Calculated properties

W3TiC4 (Amm2); HSE06; calculated band gap 0.00 eV
TaNbV3 (Cm), at 9 GPa; r2SCAN; lattice constant a 9.740 Å; lattice constant b 3.076 Å; lattice constant c 6.753 Å; density 9.707 g/cm³; mean distance to the nearest neighbour 2.575 Å; shortest distance from Nb to its first shell of neighbours 2.617 Å
ordered Mg0.4Cd0.6S0.6Se0.4 (#160), +3% isotropic strain within the (0001) plane; r2SCAN (remark: without LO-TO splitting); highest zone-center phonon frequency 356 cm⁻¹
Ta3MoSi2 (Fmm2); MACE-MPA-0 (machine-learned potential); shear modulus (Hill average) 109.0 GPa; Young's modulus (Hill average) 286.7 GPa; Poisson's ratio (Hill average) 0.315; longitudinal speed of sound in a polycrystal 5.705 km/s; transverse speed of sound in a polycrystal 2.965 km/s; elastic Debye temperature 396.1 K
ZnPt2Ga (#139); PBEsol; lowest optical phonon at the zone centre (negative if imaginary) 22.89 cm⁻¹
TiMoSSe3 (P3m1); LDA; volume 19.2 Å³ per atom
Ba2TaSnO6 (P4/mmm), at 8 GPa; HSE06; calculated band gap 0.00 eV
Ba3SrC8 (C2); PBEsol; transverse speed of sound in a polycrystal 1.640 km/s; elastic Debye temperature 198.4 K
PbNb2O6 (C2/m); PBEsol; static dielectric constant 28.6 [expt.: PbNb2O6 (Amm2): static permittivity 225 (poled ceramic)]
Hf3TiCN3 (#221); MACE-MPA-0 (machine-learned potential); bulk modulus 298 GPa
ZnIn2SnP4 (I-42m); HISS+SOC; calculated band gap 1.81 eV
AlP (aluminum phosphide) (#136); PET-OMat-S (machine-learned potential); volume 21.9 Å³ per atom
Cd4Hg2S3TeSe2 (#8), -2.4% isotropic strain within the (001) plane; evGW0@r²SCAN; calculated band gap 0.68 eV
PbZrO3 (lead zirconate) (#11), at 16 gigapascals; HSE06; calculated band gap 3.67 eV
ordered Zr0.5Ti0.5Te2 (#12), ε_[100] = +2.4%, uniaxial; rVV10; longest distance from Zr to its first shell of neighbours 2.918 Å; mean transverse strain -0.526 %
Mo2WRu3Ni6 (#12); HISS; calculated band gap 0.00 eV
Rb2HfF6 (rubidium hexafluorohafnate) (#164); PET-MAD-S 1.6 (machine-learned potential); volume 17.0 Å³ per atom [expt.: volume 17.43 Å³/atom (diffraction)]
BaMgPH (#186), -3% isotropic strain within the (0001) plane; WC; volume 21.8 Å³ per atom
ordered W2.5Mo0.5Al (#115); PBEsol+DMFT; largest lasting moment of a d shell in the paramagnet 0.026 μB; largest instantaneous moment of a d shell 1.730 μB; mass enhancement of the quasiparticles 1.017
Mg3SSe2 (#71), +2% biaxial (001) strain at constant perpendicular cell length; r2SCAN; energy relative to the unstrained cell 7.992 meV/atom; mean in-plane stress, positive in tension 3.217 GPa
Pt7Pd (#225); rMS-RPBEl; calculated band gap 0.00 eV
Ni6InSn (#187); LDA; density of states within about 0.2 eV of the Fermi level 0.994 states/eV per atom
rock salt cadmium sulfide, ε_[110] = -0.5%, uniaxial; sX-LDA; calculated band gap 0.94 eV [expt.: unstrained CdS (P63mc): band gap 2.4 eV (295 K)]
ScRhPd2 (#123); MS-B86bl; volume 15.4 Å³ per atom
Rh3NiGa2 (#164), shear strain of +0.75% between the [0001] and [11-20] directions; r2SCAN (remark: without LO-TO splitting); highest zone-center phonon frequency 244 cm⁻¹
NaLaSe2 (#166); PET-OMat-S (machine-learned potential); volume 29.0 Å³ per atom
NaCaLuH6 (#174), at 10 gigapascals; PBEsol; calculated band gap 2.96 eV
Ca2MgPd2 (#71), +2.4% isotropic strain within the (001) plane; r2SCAN; density of states within about 0.2 eV of the Fermi level 0.406 states/eV per atom; energy relative to the unstrained cell 8.987 meV/atom; mean in-plane stress, positive in tension 2.592 GPa
V4WRu (#123); PBEsol; lowest optical phonon at the zone centre (negative if imaginary) 89.82 cm⁻¹; resistivity from phonons at 300 K (in the basal plane) 6.170 μΩ cm; resistivity from phonons at 300 K (along c) 10.04 μΩ cm; electron-phonon coupling constant λ 0.234; electrons' mean free path at 300 K 13.61 nm
TaTi3C4 (Pm-3m); r²SCAN-L; formation energy -0.98 eV per atom
CdI2-type silicon disulfide (#164), ε_[11-20] = +0.75%, uniaxial; rev-vdW-DF2; lowest optical phonon at the zone centre (negative if imaginary) 226.9 cm⁻¹
AuAgBr6 (R-3); WC (remark: doubtful: it relaxed to a cell whose proportions differ from the given one's by over 8%); formation energy -0.37 eV per atom